Computed values

Ba3Sr2Ti5O15 (C2/m), on the r2SCAN structure / r2SCANh / computed least direct gap 3.13 eV; vs expt.: Ba0.6Sr0.4TiO3 (alloy, Pm-3m): smallest direct gap = 3.55 eV (film, optical transmission)
α-AgGaO₂ / optB88-vdW / computed least direct gap 1.74 eV; vs expt.: AgGaO2 (β, cristobalite structure, Pna21): band gap = 2.18 eV
LaOBr (P4/nmm) / B3LYP (remark: it relaxed far from the starting structure) / computed least direct gap 6.07 eV; vs expt.: optical gap = 5.35 eV (powder, diffuse reflectance edge)
tetragonal NaYTe₄O₁₀ (P4₂/nbc, tetragonal), with r2SCAN cell and atomic positions / CAM-B3LYP / computed least direct gap 7.50 eV